{"compound": "Zn₅S₃Se₂", "space_group": "Cm, no. 8", "system": "ε_[001] = +3%, uniaxial", "method": "DFT-PBE", "electron effective mass [m_e]": 0.13}
{"compound": "In-Cu-Sn compound InCuSn", "space_group": "I4/mmm, no. 139", "method": "PET-MAD-S 1.6 (machine-learned potential)", "volume [Å³/atom]": 21}
{"compound": "Fe3PtNi8", "space_group": "C2/m", "method": "DFT-PBEsol", "volume [Å³/atom]": 11}
{"compound": "WVSe₂Te₂", "system": "nanosheet, uniaxial ε = +6% along the shortest lattice translation", "method": "r²SCAN+rVV10", "density of states within about 0.2 eV of the Fermi level [states/eV per atom]": 0.516}
{"compound": "La₂FeAlO₆ (lanthanum iron aluminum oxide)", "space_group": "P4/mmm, no. 123", "method": "WC", "remark": "doubtful: it includes the strain energy of another functional's geometry", "formation energy [eV/atom]": -3.1}
{"compound": "HfWO₅ (hafnium tungsten oxide)", "space_group": "Pmn2₁, no. 31", "system": "pressure: 8 GPa", "method": "TPSS", "electron effective mass [m_e]": 0.64}
{"compound": "In₂NP", "space_group": "P6̄m2, no. 187", "method": "DFT (LDA)", "mean Fermi velocity [10⁵ m/s]": 2.477}
{"compound": "ZrTiN₂ (zirconium titanium nitride)", "space_group": "P2/m, no. 10", "method": "RPBE", "remark": "doubtful: it includes the strain energy of another functional's geometry", "formation energy [eV/atom]": -1.5}
{"compound": "Li₂SbTaO₆", "space_group": "R3, no. 146", "method": "DFT-PBE", "lowest optical phonon at the zone centre (negative if imaginary) [cm⁻¹]": 110.1}
{"compound": "hexagonal close-packed Li", "system": "ε_[112̄0] = +1%, uniaxial", "method": "optB88-vdW", "lowest optical phonon at the zone centre (negative if imaginary) [cm⁻¹]": 130.2}
{"compound": "4H-ZnS", "space_group": "P63mc", "system": "+1.6% biaxial strain in the (0001) plane", "method": "AM05", "volume [Å³/atom]": 20, "experiment": "unstrained ZnS (4-layer polytype, P63mc): volume = 19.81 Å³/atom (diffraction)"}
{"compound": "WCrN (tungsten chromium nitride)", "space_group": "P4/nmm, no. 129", "method": "MACE-MPA-0 (machine-learned potential)", "bulk modulus [GPa]": 236}
{"compound": "Pb₂HfZrO₆ (lead hafnium zirconium oxide)", "space_group": "P4/mmm, no. 123", "method": "DFT-PBEsol", "density [g/cm³]": 9.228, "mean distance to the nearest neighbour [Å]": 2.228, "lattice constant a [Å]": 5.834, "lattice constant c [Å]": 4.125, "mean distance from the Zr site to its 6 nearest neighbours [Å]": 2.070}
{"compound": "SnS₂ (tin sulfide)", "system": "nanosheet", "method": "HSEsol", "ionization potential [eV]": 7.4}
{"compound": "Ag-Ga compound AgGa₂", "space_group": "P4/mmm, no. 123", "method": "DFT (LDA)", "volume [Å³/atom]": 17}
{"compound": "Ti6GaAlC2", "space_group": "P4/mmm", "method": "DFT-PBEsol", "density of states within about 0.2 eV of the Fermi level [states/eV per atom]": 0.601}
{"compound": "GeSi7", "space_group": "Pm", "system": "+2.4% uniaxial strain along [001]", "method": "GFN1-xTB (tight binding)", "remark": "without LO-TO splitting", "highest zone-center phonon [cm-1]": 434}
{"compound": "HfTiSe2Te2", "system": "sheet", "method": "DFT-PBEsol", "remark": "doubtful: it includes the strain energy of another functional's geometry", "formation energy [eV/atom]": -0.9}
{"compound": "Sr₂HfSnO₆ (strontium hafnium tin oxide)", "space_group": "Fm3̄m, no. 225", "method": "r²SCAN+D3(BJ)-ATM", "remark": "doubtful", "hole mass (harmonic mean over directions) [m_e]": 1.212}
{"compound": "WS₃ (tungsten sulfide)", "space_group": "Imma, no. 74", "method": "DFT-PBE", "density of states within about 0.4 eV of the Fermi level [states/eV per atom]": 0.532}
{"compound": "Ta-Ni compound TaNi₃", "space_group": "I4/mmm, no. 139", "system": "lattice parameters set to TaPd₃ values", "method": "rev-vdW-DF2", "theoretical band gap [eV]": 0.0}
{"compound": "Mg₂ZrSnO₆ (magnesium zirconium tin oxide)", "space_group": "I4/m, no. 87", "method": "DFT-PBEsol", "volume [Å³/atom]": 12}
{"compound": "InCu₇O₄ (indium copper oxide)", "space_group": "C2/m, no. 12", "system": "(001) plane strained biaxially by -3%", "method": "DFT-PBEsol", "remark": "without LO-TO splitting", "highest zone-center phonon [cm-1]": 668}
{"compound": "Co-Ni-Rh-Al compound CoNi₂RhAl₄", "space_group": "P4/mmm, no. 123", "method": "DFT-PBEsol", "density [g/cm³]": 6.679, "mean distance to the nearest neighbour [Å]": 2.476}